Q: What does r2SCAN meta-GGA give for Ag_Cu in monoclinic CuBaSi2P3 (P21/m) (1/6 substitution)?
A: The lattice constant a is 4.582 Å, the lattice constant b is 10.24 Å, the lattice constant c is 6.972 Å, the mean distance from the doped site to its 3 nearest neighbours is 2.498 Å and the change in volume per atom is 1.013 %.

Q: What does r2SCAN meta-GGA give for ZnAg2SiS4 (Fmm2) (remark: doubtful)?
A: The hole mass (harmonic mean over directions) is 1.094 m_e.

Q: What does HSE06 hybrid DFT give for a rhombohedral Sn2In2AuSb(11-20) slab (R-3m) (film thickness 5.4 Å)?
A: The work function is 4.0 eV.

Q: What does vdW-DF2 give for an ultrathin sheet of monoclinic MoWS2Se2 (P2/m) (N = 3 layers) (remark: doubtful)?
A: The ionization potential is 5.5 eV.

Task: estimate the HSE03 result for Li_Zn in hexagonal SnZnNb4C2 (P-6m2) (1/4 substitution).
Answer: density of states within about 0.4 eV of the Fermi level 0.414 states/eV per atom

Q: What does HSE06 hybrid DFT give for the (100) surface of CoPt2 (I4/mmm) (5.4 Å film)?
A: The work function is 5.2 eV.

Q: What does r2SCAN meta-GGA give for orthorhombic ordered Zr0.5Ti2.5Sn (Pmm2)?
A: The volume is 19 Å³/atom.

Q: What does DFT (PBEsol) give for the (100) surface of ZrPd2Al5 (I4/mmm) (4.1 Å film)?
A: The density of states within about 0.2 eV of the Fermi level is 0.664 states/eV per atom.

Task: estimate the rev-vdW-DF2 result for v_Al⁰ in tetragonal AlGaIn2Sb4 (P-4m2) (32-atom supercell, referenced to the pure elements) (remark: doubtful: it includes the strain energy of another functional's geometry).
Answer: formation energy 1.6 eV

Q: What does r2SCAN+rVV10 give for Cs_i⁰ in trigonal MnNaCs2H6 (P-3m1) (60-atom simulation cell)?
A: The net spin moment of the cell is 11 μB and the largest spin moment on one atom is 1.615 μB.

Q: What does HSE06 hybrid DFT give for Ba2ScTiO6 (Fm-3m)?
A: The theoretical band gap is 0.0 eV.

Q: What does r2SCAN+D3(BJ) give for Ge substituting for Al (next to 8 Al and 4 Cu) in CuAl4 (I4/mmm) (5% Ge)?
A: The density of states within about 0.4 eV of the Fermi level is 0.309 states/eV per atom.

Task: estimate the r2SCAN meta-GGA result for Au_Ni (site 4 of 4) in orthorhombic Ni7Co2Fe3 (Pmmm) (14.3% Au substitution).
Answer: density of states within about 0.4 eV of the Fermi level 0.619 states/eV per atom, spin polarisation near the Fermi level -55.25 %, net spin moment of the cell 16.85 μB and largest spin moment on one atom 3.130 μB

Q: What does DFT (PBEsol) give for O substituting for N (next to 2 Nb and 4 W) in NbW2CN2 (Amm2) (25% O)?
A: The density of states within about 0.4 eV of the Fermi level is 0.398 states/eV per atom.

Task: estimate the DFT (PBEsol) result for a monoclinic Cr2Mg2O7(110) slab (C2/m) (film thickness 14.8 Å).
Answer: ionization potential 4.9 eV

Task: estimate the PET-OMAD-S (machine-learned potential) result for a neutral Se-on-Sn antisite (next to 4 Se and 2 Te) in Sn3TeSe3 (P21/m) (28-atom cell, from the pure elements).
Answer: formation energy 0.9 eV

Task: estimate the r2SCAN meta-GGA result for Si substituting for Zn in ZnV2O4 (I41/amd) (1 in 4) (remark: not the ground state; doubtful).
Answer: substitution energy -1.5 eV

Measurements on GaP0.5As0.5 (alloy, F-43m) find a smallest direct gap of 2.04 eV (polycrystal, 1e+17 carriers per cm³, 300 K, electroreflectance).
Task: estimate the PBEsol+SOC result for orthorhombic ordered GaP0.5As0.5 (Pca21) (remark: doubtful: the gap is so narrow that the bands may be crossed or inverted).
Answer: theoretical smallest direct gap 0.070 eV

Task: estimate the r2SCAN meta-GGA result for orthorhombic bismuth indate (BiInO3) (Pnma).
Answer: theoretical widest gap near the Fermi level 3.003 eV and theoretical gap between filled and empty levels 3.003 eV

Q: What does DFT (PBEsol) give for the (11-20) surface of CaZnPH (R-3m) (8.0 Å film)?
A: The ionization potential is 4.0 eV.

Task: estimate the DFT (PBEsol) result for Sn_Pb⁰ in monoclinic Sn2CdPb2S5 (C2/m) (30-atom supercell, referenced to the pure elements).
Answer: formation energy 0.2 eV

Task: estimate the DFT (PBEsol) result for triclinic RuZr3Hf3S (P1).
Answer: volume 20 Å³/atom

Q: What does r2SCAN meta-GGA give for Hf_La (site 2 of 2) in monoclinic La6P5S (C2/m) (1/18 substitution) (remark: doubtful)?
A: The substitution energy is 1.8 eV.

Experimentally, bulk AlNaSi (P4/nmm) has a band gap of 0 eV (a metal, no gap).
Task: estimate the r2SCAN+D3(BJ) result for a tetragonal AlNaSi(100) slab (P4/nmm) (film thickness 10.3 Å).
Answer: theoretical band gap 0.0 eV